First-principles data

With HSE, we obtain for AgCdHgBSe4 (space group I-4) (+2% uniaxial strain along [100]) a lattice constant c of 11.42 Å, a density of 6.438 g/cm³, a mean distance to the nearest neighbour of 2.301 Å, a shortest distance from Cd to its first shell of neighbours of 2.655 Å, a longest distance from Cd to its first shell of neighbours of 2.656 Å and a mean transverse strain of -0.760 %.
Calculations on HgZn4S2Te3 (space group R3m) (+0.5% biaxial strain in the (0001) plane) with r²SCAN yield a strain normal to the (0001) plane of -0.324 %.
Calculations on CdCaAs (space group C2/m, monoclinic) with GGA-PBEsol yield a shear modulus (Hill average) of 24.87 GPa, a Young's modulus (Hill average) of 64.06 GPa, a Poisson's ratio (Hill average) of 0.288, a longitudinal speed of sound in a polycrystal of 4.063 km/s and a transverse speed of sound in a polycrystal of 2.218 km/s.
With r²SCAN, we obtain for wolframite-type MgMoO4 (space group P2/c) a calculated smallest direct gap of 2.930 eV. Experiment gives MgMoO4 (C2/m) a band gap of 4.97 eV (single crystal, optical absorption edge).
With TASK, we obtain for Fr2HfH6 (space group P-3m1) a calculated band gap of 3.81 eV.
With PET-MAD-S 1.6 (machine-learned potential), we obtain for Al3B5N5P3 (space group P3m1, trigonal) (remark: doubtful: it includes the strain energy of another functional's geometry) a formation energy of -0.27 eV/atom.
Calculations on HfZrNiCo (space group F-43m) with GGA-PBEsol yield a density of states within about 0.2 eV of the Fermi level of 1.001 states/eV per atom, a mean Fermi velocity of 3.692 10⁵ m/s, a shear modulus (Hill average) of 42.57 GPa, a Young's modulus (Hill average) of 117.7 GPa, an elastic constant C11 of 221.0 GPa and an elastic constant C12 of 138.1 GPa.
Calculations on MgZrPd (space group P-62m) with GGA-PBEsol (remark: without LO-TO splitting) yield a highest zone-center phonon of 321 cm-1.
Calculations on ZnO2 (space group P42/mnm) with r²SCAN yield an energy relative to the Pa-3 structure of 587.7 meV/atom.
Calculations on Al2Ag2NiRhTi2 (space group Fmm2, orthorhombic) with r²SCAN yield a density of states within about 0.4 eV of the Fermi level of 0.567 states/eV per atom and an energy relative to the P-4m2 order of 59.16 meV/atom.
With PET-MAD-S 1.6 (machine-learned potential), we obtain for Fr4MgP2 (space group R-3m) a bulk modulus of 15 GPa.
Calculations on Pt6MnCd5 (space group Immm, orthorhombic) with GGA-PBEsol yield a calculated band gap of 0.00 eV.
With GGA-PBEsol, we obtain for Pt2NbLi (space group P4/mmm, tetragonal) ((001) biaxial strain, ε = +1%) a volume of 14.3 Å³/atom.
With r²SCAN, we obtain for HfN (space group P63/mmc) (-2.25% uniaxial strain along [0001], other dimensions held) a calculated band gap of 0.00 eV. As measured, unstrained HfN (Fm-3m) has a band gap of 0 eV (a metal, no gap).
With rVV10, we obtain for C14H12N2O4 (space group P-1) (-1.6% biaxial strain in the (001) plane) (remark: doubtful: the cell isn't fully relaxed) an electron effective mass of 6.42 m_e.
With SevenNet-l3i5 (machine-learned potential), we obtain for RhCuF6 (space group P-3, trigonal) a shear modulus (Hill average) of 22.97 GPa, a Young's modulus (Hill average) of 53.50 GPa, a highest zone-centre vibration of the computed cell of 517.8 cm⁻¹, an energy relative to the R-3 order of 46.43 meV/atom, a Poisson's ratio (Hill average) of 0.165 and a longitudinal speed of sound in a polycrystal of 3.511 km/s.